ordered Hf0.25Zr0.5Ti0.25O2 (C222, No. 21)
functional: MACE-MPA-0 (machine-learned potential)
formation enthalpy: -3.47 eV per atom

Cu (copper) (Fm-3m, No. 225)
functional: PET-OMAD-S (machine-learned potential)
average volume per atom: 11.3 Å^3/atom
experiment: volume = 11.49 Å³/atom (180 K, diffraction)

tetragonal WSi2 (I4/mmm), (001) surface, 11.8 Å film
functional: PBE
density of states N(E) averaged over approximately EF ± 0.2 eV: 0.521 states/eV per atom

bcc molybdenum, Mg_{Mo}, 1 in 32
functional: LDA
lattice constant a: 3.111 Å
average distance from the impurity site to the 8 nearest atoms: 2.746 Å
change in cell volume per atom: 0.109 %

ordered Sn0.25Si0.25Ge0.5 (P3m1, No. 156), Nb_{Sn}, under +2% of biaxial strain in the (0001) plane, 1 in 9
functional: PBE
density of states N(E) averaged over approximately EF ± 0.4 eV: 0.169 states/eV per atom

MoSSe (Cm), sheet, 2 layers
functional: LDA
remark: doubtful
VBM depth below vacuum: 5.51 eV

NbSe2 (niobium(IV) selenide) (P6_3/mmc, No. 194)
functional: LDA
density of states N(E) averaged over approximately EF ± 0.2 eV: 0.834 states/eV per atom

ordered Cd0.5Zn0.5S0.5Se0.5 (P3m1, No. 156), (11-20) surface, 4.1 Å film
functional: PBE
VBM depth below vacuum: 6.12 eV

Au2Sc, (001) thin film, about 13 Å thick, with Li for the outermost Au
functional: PBE
mean distance to the closest neighbouring atom: 2.918 Å
thickness between the outermost atoms: 12.71 Å
minimum distance d_min from a substitution site to any atom in the rest of the slab: 3.257 Å

TiZrHfN3 (Imm2, No. 44), (010) surface, 9.0 Å film
functional: r2SCAN
remark: doubtful
density of states N(E) averaged over approximately EF ± 0.2 eV: 0.435 states/eV per atom

Sn8Ge4PbSi3 (P3m1)
functional: r2SCAN+rVV10
computed electronic band gap: 0.00 eV

BiMnSbTe4, Sn_{Sb} in a sheet, 1 in 4
functional: LDA
computed electronic gap between occupied and empty levels: 0.000 eV

InGaZnO4 (R3m), neutral Zn vacancy, 28-atom cell, from the pure elements
functional: PBEsol
E_f: 6.06 eV

W2TaGe2Si4 (Cm, No. 8), (010) surface, 9.2 Å film
functional: PBEsol
E_vac − EF: 4.37 eV

Al3CuRu (I4mm, No. 107), Ge_{Al} (next to 2 Al, 4 Cu and 4 Ru), 1 in 15
functional: optB88-vdW
remark: doubtful: it includes the strain energy of another functional's geometry
substitution energy E_sub: 1.37 eV

rutile vanadium(IV) oxide (P4_2/mnm, No. 136), (001) surface, 5.6 Å film
functional: PBEsol
surface energy: 1.24 J m-2

rutile germanium(IV) oxide, (100) surface, 4.5 Å film
functional: r2SCAN
VBM depth below vacuum: 9.02 eV

ordered Mg0.5Hg0.5Se0.5Te0.5 (R3m, No. 160), (11-20) surface, 4.4 Å film
functional: HSE06@PBE
electron affinity (EA): 3.30 eV

skippenite (Bi2Se2Te), isolated sheet, 2 layers
functional: HSE06@PBE
computed min. direct gap: 1.162 eV
experiment: bulk Bi2Se2Te (alloy, R-3m): band gap = 0.25 eV (ARPES at 10-80 K)

AgAl (P-6m2), (11-20) surface, 10.4 Å film
functional: LDA (VWN)
remark: doubtful: it includes the strain energy of another functional's geometry
surface energy: 1.07 J m-2

Ca2SrF6, (110) thin film, about 10 Å thick ({111} on the underlying cubic axes), with Br for the outermost F
functional: r2SCAN
electron affinity (EA): 3.28 eV

HfSSe (P2/m, No. 10), isolated sheet, 2 layers
functional: PBE+D3(BJ)
cleavage energy: 0.42 J m-2

ordered Ge0.5Sn0.5O2 (C2, No. 5)
functional: PBEsol
average distance d_avg from Sn to the 4 nearest atoms: 1.955 Å

AlGa2AsSb2, (010) thin film, about 9 Å thick ({100} on the underlying tetragonal axes), with P for the outermost As
functional: TPSS
electron affinity (EA): 3.93 eV